Computed values

| crystal | symmetry | case | functional | result | measured |
|---|---|---|---|---|---|
| BeO | F-43m | - | PBE+D3 | theoretical band gap 7.33 eV | BeO (wurtzite, P63mc): band gap = 10.59 eV |
| Cu2S | Pn-3m | +3% biaxial strain in the (001) plane | MACE-MPA-0 (machine-learned potential) | volume 20.4 Å³/atom | unstrained Cu2S (P43212): volume = 15.02 Å³/atom (diffraction) |
| MnNiP2S6 | - | 2D slab, +2% uniaxial strain along a shortest lattice vector, other dimensions held | PBE | mean distance to the nearest neighbour 2.149 Å; height between the outermost atoms 3.155 Å; shortest distance from Mn to its first shell of neighbours 2.601 Å; longest distance from Mn to its first shell of neighbours 2.627 Å | - |
| Pb3SnO4 | P4mm | - | LDA | theoretical band gap 0.97 eV | - |